{"formula": "rhombohedral GeTe", "case": "biaxial ε∥ = -0.5%, (11-20) plane", "experiment": "unstrained GeTe (Fm-3m): volume 27.27 Å³/atom (diffraction)", "xc": "PBE", "atomic volume [A^3/atom]": 29}
{"formula": "ordered Mg0.375Zn0.625O", "sg": "P3m1", "case": "biaxial ε∥ = +1%, (11-20) plane", "xc": "PBE+D3(BJ)", "harmonic mean of the directional hole effective masses [m0]": 0.843}
{"formula": "NbVN2", "sg": "P63/mmc", "xc": "PET-OMat-S (machine-learned potential)", "atomic volume [A^3/atom]": 10}
{"formula": "CdI2-type MgI2", "case": "biaxial ε∥ = +1.2%, (0001) plane", "xc": "PBE+D3(BJ)", "strain perpendicular to the (0001) plane [%]": -0.683}
{"formula": "nitratine (NaNO3)", "sg": "R-3c", "case": "-0.5% uniaxial strain along [11-20]", "xc": "PBE", "remark": "doubtful", "harmonic mean of the directional hole effective masses [m0]": 6.925}
{"formula": "ordered GeS0.5Se0.5", "sg": "Pmn21", "case": "biaxial ε∥ = +0.8%, (010) plane", "xc": "rev-vdW-DF2", "longest center-to-vertex distance in the S coordination polyhedron [Å]": 2.502, "strain perpendicular to the (010) plane [%]": -0.369}
{"formula": "C54 TiSi2", "case": "external pressure of 6 GPa", "experiment": "TiSi2 (Fddd) at ambient pressure: volume 14.14 Å³/atom (diffraction)", "xc": "r2SCAN", "atomic volume [A^3/atom]": 13}
{"formula": "W2SO9", "sg": "Cmmm", "case": "at 1.5 GPa", "xc": "PBE", "longest center-to-vertex distance in the O coordination polyhedron [Å]": 1.915, "volumetric change [%]": -0.835}
{"formula": "ZrSi2C3", "sg": "P63mc", "xc": "HSE06", "computed direct band gap [eV]": 1.312}
{"formula": "ordered NiGe0.5Si0.5", "sg": "Pmn21", "case": "+2% uniaxial strain parallel to [010]", "xc": "PBEsol", "near-Fermi-level density of states (DOS, window half-width ≈ 0.2 eV) [states/eV per atom]": 0.303, "strain-induced change in total energy [meV/atom]": 2.306, "applied uniaxial stress (σ > 0 for tension) [GPa]": 2.595}
{"formula": "GaB4P5", "sg": "Cm", "case": "+2.4% shear strain between [001] and [010]", "xc": "PBE", "mean NN distance [Å]": 2.008, "shortest B–neighbor distance in the first coordination shell [Å]": 1.961, "longest center-to-vertex distance in the B coordination polyhedron [Å]": 2.029}
{"formula": "WSnS2Te2", "sg": "P3m1", "xc": "PBE", "near-Fermi-level density of states (DOS, window half-width ≈ 0.2 eV) [states/eV per atom]": 0.564}
{"formula": "In3NAsSb", "sg": "P3m1", "case": "external pressure of 0.5 GPa", "xc": "SevenNet-l3i5 (machine-learned potential)", "atomic volume [A^3/atom]": 26}
{"formula": "Ru2TaTi", "sg": "P4/mmm", "xc": "PET-MAD-S 1.6 (machine-learned potential)", "atomic volume [A^3/atom]": 15}
{"formula": "Cs2Ge2Cl3Br3", "sg": "Cm", "case": "strained +0.75% in shear between [001] and [010]", "xc": "revPBE", "computed direct band gap [eV]": 0.259}
{"formula": "Mo3Ti", "sg": "Cmmm", "xc": "LDA", "atomic volume [A^3/atom]": 15}
{"formula": "ordered Ge0.2Sn0.8", "sg": "R-3m", "case": "+2.4% uniaxial strain parallel to [010]", "xc": "PBEsol", "lattice constant a [Å]": 4.501, "unit-cell parameter c [Å]": 55.09, "volumetric mass density [g/cm³]": 5.548, "mean NN distance [Å]": 2.725, "shortest Sn–neighbor distance in the first coordination shell [Å]": 2.654, "longest center-to-vertex distance in the Sn coordination polyhedron [Å]": 2.837}
{"formula": "NaBiF2I2", "sg": "P4mm", "xc": "SevenNet-l3i5 (machine-learned potential)", "remark": "doubtful: it relaxed to a cell whose proportions differ from the given one's by over 8%; without LO-TO splitting", "highest Γ-point phonon frequency [cm⁻¹]": 271}
{"formula": "spinel Ni2GeO4", "case": "biaxial ε∥ = +0.8%, (001) plane", "xc": "PBEsol", "atomic volume [A^3/atom]": 10}
{"formula": "PdPtSe4", "sg": "P21/c", "xc": "rev-vdW-DF2", "atomic volume [A^3/atom]": 22}
{"formula": "AlGaO3", "sg": "R3c", "case": "biaxial ε∥ = -0.8%, (0001) plane", "xc": "GLLB-SC", "harmonic mean of the directional hole effective masses [m0]": 1.870}
{"formula": "PtPdZn2", "sg": "Pmmm", "xc": "PBEsol", "remark": "without LO-TO splitting", "highest Γ-point phonon frequency [cm⁻¹]": 210}
{"formula": "AuNaO", "sg": "Cmme", "xc": "PBEsol", "computed band gap Eg [eV]": 1.6}
{"formula": "BPO4", "sg": "P3121", "case": "at 15 GPa", "xc": "HSE06", "computed direct band gap [eV]": 10.22}